rock-salt cadmium monosulfide (space group No. 225) was studied in r2SCAN meta-GGA, where its mean atomic volume equals 20.4 Å³/atom. When CdS (F-43m) is measured, the volume is 24.81 Å³/atom (diffraction). antifluorite Mg2Ge (space group Fm-3m) was studied in DFT (PBEsol), where its Voigt–Reuss–Hill shear modulus equals 42.65 GPa, its Hill-averaged Young's modulus equals 100.9 GPa, its second-order elastic constant C11 equals 111.6 GPa, its second-order elastic constant C12 equals 23.77 GPa, its second-order elastic constant C44 equals 41.83 GPa and its ν (Hill average) equals 0.183. In experiments on it, the shear modulus is 46.9 GPa (single crystal, isotropic average of measured single-crystal elastic constants), the C11 is 117.9 GPa (sound velocities), the C12 is 23 GPa (single crystal, 298 K, adiabatic) and the C44 is 47 GPa (single crystal, 298 K, adiabatic). Within r2SCAN meta-GGA, ZrTa₂C₃ (space group No. 164) (+2.4% uniaxial strain along [0001], other dimensions held) is found to have a mean nearest-neighbor separation of 2.267 Å, a shortest Ta–X distance (X in the first shell) of 2.245 Å and a d_max from Ta to its first coordination shell of 2.268 Å. Within DFT (PBEsol), Fe₂Ni (space group No. 164) is found to have a D(E) averaged from about 0.2 eV below to about 0.2 eV above EF of 1.300 states/eV per atom, a mean Fermi speed of 2.587 10⁵ m/s and a maximum atom-resolved spin moment of 2.419 Bohr magnetons. Within RPBE+U, Na₃VO₄ (trisodium orthovanadate) (space group No. 121) is found to have an electron effective mass of 2.54 m0. Within PET-OMAD-S (machine-learned potential), ZrTa5C6 (space group P2/m) (-2% biaxial strain in the (001) plane) is found to have a mean atomic volume of 11.0 Å³/atom. Sc₂InN₃ (space group No. 164) (+2% biaxial strain in the (10-10) plane) was studied in r2SCAN meta-GGA, where its static εr equals 51.5. Within PBE+D3(BJ), BiSbSeTe₂ (space group No. 44) (+0.75% uniaxial strain along [100]) is found to have a D(E) averaged from about 0.2 eV below to about 0.2 eV above EF of 0.615 states/eV per atom. Within r2SCAN meta-GGA, CdAlInTe₄ (space group No. 82) is found to have a lattice parameter a of 6.243 Å, a cell length c of 12.38 Å, a mass per unit volume of 5.266 g/cm^3 and a mean nearest-neighbor separation of 2.694 Å. Pb2CO3Br2 (space group P4/mbm) (at 7.5 GPa) was studied in HSE06@PBE, where its calculated E_gap equals 3.63 eV. Within TPSS, In₂GaAlSb₄ (space group No. 156) is found to have a D(E) averaged from about 0.2 eV below to about 0.2 eV above EF of 0.024 states/eV per atom. Ca₂BiCl (space group No. 156) (on the lattice of Ca2SbCl) was studied in DFT (PBEsol) (remark: without LO-TO splitting), where its highest-frequency Γ mode without LO–TO splitting equals 243 cm⁻¹.